Q: What does r2SCAN give for ZrWN (P3m1, no. 156)?
A: The formation energy per atom is -0.69 eV atom⁻¹.

Task: estimate the PBE result for IrRhAl₂ (P4/mmm, no. 123) (1/1 superlattice) (remark: doubtful: it includes the strain energy of another functional's geometry).
Answer: formation energy per atom -0.94 eV atom⁻¹

Q: What does PW91 give for VCd₃ (I4/mmm, no. 139)?
A: The formation energy per atom is 0.21 eV atom⁻¹.

Q: What does PET-OMat-S (machine-learned potential) give for B2NP (Pmc21)?
A: The formation energy per atom is -0.40 eV atom⁻¹.

Q: What does PET-MAD-S 1.6 (machine-learned potential) give for TiNbC (R3m, no. 160)?
A: The formation energy per atom is -0.70 eV atom⁻¹.

Task: estimate the LDA result for CuMgPdSn (F-43m).
Answer: formation energy per atom -0.41 eV atom⁻¹

Task: estimate the PBE result for zinc-blende InSb (F-43m).
Answer: formation energy per atom -0.14 eV atom⁻¹
Measurements on InSb (F-43m) find a formation enthalpy of -30.5 kJ/mol (298.15 K).

Q: What does PBEsol give for Ag₃Rh (Pm-3m, no. 221)?
A: The formation energy per atom is 0.24 eV atom⁻¹.

Q: What does PBEsol give for ordered Hf₀.₅Ti₀.₅Si₂ (F222, no. 22)?
A: The formation energy per atom is -0.62 eV atom⁻¹.

Q: What does PBEsol give for Ca₂ZnP₂ (I4/mmm, no. 139)?
A: The formation energy per atom is -0.84 eV atom⁻¹.

Q: What does PET-OMAD-S (machine-learned potential) give for A15 Ti₃Pt?
A: The formation energy per atom is -0.68 eV atom⁻¹.

Task: estimate the PBEsol result for rock-salt strontium sulfide (Fm-3m, no. 225).
Answer: formation energy per atom -2.20 eV atom⁻¹
In the lab, SrS (Fm-3m) shows a formation enthalpy of -2.448 eV/atom (298 K).

Task: estimate the r2SCAN result for BaAlGe (P-6m2).
Answer: formation energy per atom -0.57 eV atom⁻¹

Q: What does PET-OMAD-S (machine-learned potential) give for CsCl-type PdIn?
A: The formation energy per atom is -0.53 eV atom⁻¹.
When it is measured, the formation enthalpy is -122.8 kJ/mol (powder, 320 K, liquid-tin solution calorimetry).

Task: estimate the r2SCAN result for Ni₃Sn₂O₂ (R-3m, no. 166).
Answer: formation energy per atom -0.50 eV atom⁻¹

Task: estimate the r2SCAN result for RuCuAl₂ (P4/mmm, no. 123).
Answer: formation energy per atom -0.57 eV atom⁻¹